compound & symmetry & system & method & remark & result & expt. \\
\hline
marcasite-type RuAs2 & Pnnm & - & DFT (PBEsol) & doubtful & calculated maximum gap around the Fermi energy 0.500 eV; calculated energy gap between occupied and unoccupied states 0.500 eV & band gap = 0.8 eV \\
monoclinic Nb$_{6}$C$_{5}$ & - & - & DFT (PBE) & - & formation energy from the elements -0.68 eV per atom & - \\
LiBC$_{5}$ & Amm2, #38 & - & DFT (PBE) & - & mean density of states in a window of roughly ±0.4 eV centred on E$_{F}$ 0.024 states/eV per atom & - \\
TiSn2S3Se3 & P3m1 & Sb substituting for Sn (site 2 of 2), 1 in 8 & hybrid DFT (HSE06) & - & calculated energy gap between occupied and unoccupied states 0.000 eV & - \\
GeSi$_{2}$N$_{4}$ & P2$_{1}$/m, #11 & - & DFT (r2SCAN) & - & CBM effective mass 0.41 m_0 & - \\
CdGa$_{4}$As$_{4}$S & R3m, #160 & (11$\bar{2}$0) facet, 6.0 Å slab & DFT (PBEsol) & - & electron affinity 4.70 eV & - \\
Co$_{2}$Sb & P4/nmm, #129 & - & PET-OMat-S (machine-learned potential) & - & B$_{0}$ 98 GPa & - \\
Co & Fd-3m & - & DFT (PBEsol) & - & cell volume per atom 10.9 Å^3/atom & Co (Fm-3m): volume = 11.17 Å³/atom (diffraction) \\
In$_{2}$Al$_{5}$P$_{7}$ & Cm, #8 & - & DFT (PBE) & - & lattice constant a 6.893 Å; b lattice parameter 3.979 Å; c 22.91 Å & - \\
rock-salt ZrC & - & - & DFT (PBEsol) & - & mean density of states in a window of roughly ±0.2 eV centred on E$_{F}$ 0.153 states/eV per atom; mean magnitude of the group velocity on the Fermi surface 5.634 10⁵ m/s & - \\
CsRb$_{3}$Cl$_{4}$ & Im$\bar{3}$m, #229 & - & vdW-DF-cx & - & B$_{0}$ 24 GPa & - \\
TiSi$_{3}$C$_{4}$ & P3m1, #156 & neutral vacant C site (site 3 of 4), 32-atom host supercell, chemical potentials taken from the elemental phases & DFT (PBEsol) & - & defect formation enthalpy ΔH$_{f}$ 3.28 eV & - \\
TiNbN2 & P-6m2 & - & DFT (PBE) & - & B$_{0}$ 292 GPa & - \\
W$_{3}$MoSSe$_{7}$ & P3m1, #156 & substitutional Re on the W site (site 3 of 3), 1 out of 9 & PBE+D3(BJ) & - & lattice constant a 3.254 Å; c 25.34 Å; ⟨d⟩ from the doped site to its 6 NNs 2.524 Å; relative change in mean atomic volume -0.747 % & - \\
WRuO$_{4}$ & Cmmm, #65 & (010) facet, 3.4 Å slab & DFT (PBE) & - & calculated bandgap 0.00 eV & - \\
GdPd$_{3}$ & Pm$\bar{3}$m, #221 & (111) facet, 7.1 Å slab & DFT (PBEsol) & - & surface energy per unit area 1.52 J m-2 & - \\
Nb2W2Se5Te3 & P3m1 & - & rev-vdW-DF2 & - & mean density of states in a window of roughly ±0.4 eV centred on E$_{F}$ 0.441 states/eV per atom & - \\
diamond-cubic Ge & Fd-3m & - & revTPSS & - & mean density of states in a window of roughly ±0.4 eV centred on E$_{F}$ 0.037 states/eV per atom & - \\
Al2Se2ClBr & Pmm2 & Te substituting for Br, under -1.2% of biaxial strain in the (001) plane (on the ordered crystal's own axes), 1 in 4 & PBE+D3 & doubtful: the moment doesn't fit the electron count, so bands are partly filled on this k-mesh & total magnetic moment per cell 0.778 μB; maximum spin magnetic moment on a single atom 0.617 μB & - \\
GaAl & R-3m & - & DFT (PBEsol) & - & lattice constant a 2.884 Å; mass density 4.804 g/cm³; average nearest-neighbor distance around Ga (CN = 12) 2.870 Å & - \\
Cu & - & thin (111)-oriented layer, t ≈ 10 Å, outermost Cu atoms replaced with Ni & revPBE & - & mean density of states in a window of roughly ±0.2 eV centred on E$_{F}$ 1.023 states/eV per atom; spin polarization near E$_{F}$ -58.99 %; maximum spin magnetic moment on a single atom 0.500 μB & - \\
tetradymite-type Sb2SeTe2 & R-3m & sheet, 1 layer & HSE06+D3(BJ) & - & electron affinity 4.14 eV & - \\
VWSi$_{4}$ & C2/m, #12 & (100) facet, 15.7 Å slab & DFT (PBE) & - & mean NN distance 2.547 Å; z$_{max}$ − z$_{min}$ of the slab's atomic positions 14.14 Å; shortest interatomic distance 2.497 Å & - \\
Fe$_{2}$PCl & P4mm, #99 & two-dimensional (2D) nanosheet, 1-layer & DFT (LDA) & doubtful & work function Φ 3.87 eV & - \\